formula, space group, system, functional, remark, work function Φ [eV], measured
AuBi2As, -, "(11-20) film, about 10 Å thick (on the ordered crystal's own axes), with Cu for the outermost Au", vdW-DF3-opt1, -, 4.47, -
cubic RuCoGaGe (110), F4̄3m, t_film = 10.4 Å, r2SCAN+rVV10, -, 4.88, -
HfZr4C4N, I4/mmm, "(110) surface, 9.3 Å film", HISS, -, 3.53, -
tetragonal Ti₂TaMn (110), P4/mmm, t_film = 8.4 Å, optB88-vdW, -, 4.65, -
BaSrMgPd, R3m, "(11-20) surface, 6.9 Å film", r2SCAN+SOC, -, 2.69, -
orthorhombic Sc₆ZnAl₅ (010), Cmmm, t_film = 14.2 Å, LDA, -, 3.91, -
YAuCuSi₂, -, "film with its surfaces parallel to the (100) planes, roughly 10 Å in thickness, outermost Au sites occupied by Cd", r2SCAN, -, 4.43, -
tetragonal CaFeNiSi₂ (100), I4̄m2, t_film = 7.7 Å, r2SCAN, -, 4.04, -
tetragonal TaNb₂C₃ (100), P4/nmm, t_film = 6.3 Å, r2SCAN+SOC, -, 3.99, -
TaPt, -, "film with its surfaces parallel to the (110) planes, ~9 Å thick ({11-22} of the parent hexagonal lattice), outermost Pt replaced by Cu", SOGGA, -, 4.35, -
Au2Cu, Pnma, "(001) surface, 8.3 Å film", r2SCAN, doubtful, 4.64, -
tetragonal Ni₄Cu₃Al (100), I4/mmm, t_film = 9.0 Å, r2SCAN, -, 4.78, -
hexagonal Zr₃PtCu₂Al₃ (101̄0), P6̄2m, t_film = 17.0 Å, HSE06, -, 3.23, -
BeSe (beryllium selenide), -, "As substitutional on Se in a sheet, 3.12% As substitution", TASK, doubtful, 5.82, -
tetragonal Ti₃Ta₂Ru₄Co (110), P4mm, t_film = 6.4 Å, r2SCAN, -, 4.58, -
hexagonal In (indium metal), P6₃/m, "(112̄0) surface plane, t_film = 8.8 Å", r2SCAN, -, 3.93, In (I4/mmm): work function 4.12 eV
Ca₃Mg₂Al, -, "film with its surfaces parallel to the (110) planes, approximately 11 Å thick", SCAN+rVV10, -, 3.17, -
WMoS3Se, -, "As substituting for S (site 2 of 3) in a sheet, 5.56% As", r2SCAN, doubtful, 5.67, -
Mn₅Ge, -, "film with its surfaces parallel to the (100) planes, approximately 7 Å thick", HSE12s, doubtful, 3.86, -
Ti2Nb2C3, C2/m, "(001) surface, 15.8 Å film", r2SCAN+SOC, -, 3.38, -
hexagonal Ti₄GaAlN₂ (112̄0), P6̄m2, t_film = 7.4 Å, PBEsol, -, 3.36, -
LuVO₄ (lutetium vanadate), -, "film with its surfaces parallel to the (001) planes, ~8 Å thick, indexed on the ordered crystal's axes, outermost O replaced by Se", HSE12s, doubtful: this k-mesh is coarse for a metal, 5.07, -
orthorhombic TiNb₂Ru₆Al₃ (001), Immm, t_film = 6.5 Å, r2SCAN, -, 4.56, -
Zr2Al3, P4/m, "(110) surface, 9.4 Å film", PBEsol, -, 3.71, -
Pd3Se4, C2/m, "(001) surface, 11.1 Å film", PBEsol, -, 5.29, -
monoclinic SrZrPdTe₃ (010), P2₁/m, t_film = 6.2 Å, BEEF-vdW, -, 4.48, -
TiNb, -, "(110) film, about 10 Å thick, with Ta for the outermost Nb", LDA, -, 4.63, -
Ta₂Fe₃Co, -, "film with its surfaces parallel to the (101̄0) planes, ~12 Å thick, indexed on the ordered crystal's axes, outermost Fe replaced by Ru", r2SCAN, doubtful, 4.34, -
tetragonal ZrNb₄Mn₅ (101), P4/mmm, t_film = 11.9 Å, PBEsol, -, 3.91, -
monoclinic Pt₅Ni₇ (001), C2/m, t_film = 16.4 Å, r2SCAN, doubtful, 5.05, -
tetragonal SrMg₂Ag₄ (100), I4/mmm, t_film = 7.2 Å, r2SCAN+SOC, -, 3.90, -
Sc2TaNbGe2, -, "(001) film, about 15 Å thick, with Zr for the outermost Sc", PBEsol, -, 2.99, -